Computed values

BaGdCl5 (C2/c, no. 15); r2SCAN+rVV10 (remark: the magnetic order is undecided); maximum atomic magnetic moment μ_max: 6.96 Bohr magnetons; net magnetization: 0.46 T; ferromagnetic stabilization energy relative to the lowest competing magnetic order: 0.0 meV per magnetic atom
NiSO4 (Cmcm, no. 63); HSE06; maximum atomic magnetic moment μ_max: 1.74 Bohr magnetons; net magnetization: 0.00 T; ferromagnetic stabilization energy relative to the lowest competing magnetic order: -8 meV per magnetic atom; vs experiment: ordered moment = 2.1 μB (CrVO4 type, for Ni, neutron diffraction)
Mn5Fe5Si6 (Amm2, no. 38); r2SCAN; maximum atomic magnetic moment μ_max: 3.23 Bohr magnetons; net magnetization: 1.48 T; absolute DOS spin polarization at E_F: 44.7 %; ferromagnetic stabilization energy relative to the lowest competing magnetic order: 20 meV per magnetic atom
U2AsN2 (P-3m1); r2SCAN; maximum atomic magnetic moment μ_max: 1.31 Bohr magnetons; net magnetization: 0.40 T; absolute DOS spin polarization at E_F: 100 %; ferromagnetic stabilization energy relative to the lowest competing magnetic order: 18.6 meV per magnetic atom; vs experiment: ordered moment = 1.6 μB (for U, at 4 K, by neutron diffraction)
Ti4In2C (I41/amd, no. 141); r2SCAN; maximum atomic magnetic moment μ_max: 0.34 Bohr magnetons; net magnetization: 0.15 T; absolute DOS spin polarization at E_F: 34 %; ferromagnetic stabilization energy relative to the lowest competing magnetic order: 7 meV per magnetic atom
CeY4S7 (Cm, no. 8); r2SCAN (remark: the magnetic order is undecided); maximum atomic magnetic moment μ_max: 1.03 Bohr magnetons; net magnetization: 0.04 T; absolute DOS spin polarization at E_F: 43 %
LaFeCo (Imma, no. 74); r2SCAN; maximum atomic magnetic moment μ_max: 2.73 Bohr magnetons; net magnetization: 0.68 T; absolute DOS spin polarization at E_F: 49 %; ferromagnetic stabilization energy relative to the lowest competing magnetic order: 9 meV per magnetic atom
SrCo2Ge2 (I4/mmm, no. 139); r2SCAN; maximum atomic magnetic moment μ_max: 1.34 Bohr magnetons; net magnetization: 0.00 T; absolute DOS spin polarization at E_F: 0.00 %; ferromagnetic stabilization energy relative to the lowest competing magnetic order: -31 meV per magnetic atom
MnAl2O4 spinel; SCAN; maximum atomic magnetic moment μ_max: 3.94 Bohr magnetons; net magnetization: 0.00 T; ferromagnetic stabilization energy relative to the lowest competing magnetic order: -45 meV per magnetic atom; vs experiment: ordered moment = 3.91 μB (cubic, for Mn, 4.2 K)
SnVO4 (Cmmm, no. 65); r2SCAN+U; maximum atomic magnetic moment μ_max: 0.83 Bohr magnetons; net magnetization: 0.18 T; ferromagnetic stabilization energy relative to the lowest competing magnetic order: 1 meV per magnetic atom
orthorhombic GdTiO3; r2SCAN+U; maximum atomic magnetic moment μ_max: 6.83 Bohr magnetons; net magnetization: 1.18 T; ferromagnetic stabilization energy relative to the lowest competing magnetic order: -25 meV per magnetic atom; vs experiment: saturation moment per atom = 1.2 μB (single crystal, magnetometry)
Gd3GaO6 (Cmc21, no. 36); r2SCAN (remark: the magnetic order is undecided); maximum atomic magnetic moment μ_max: 6.86 Bohr magnetons; net magnetization: 0.00 T; ferromagnetic stabilization energy relative to the lowest competing magnetic order: -3 meV per magnetic atom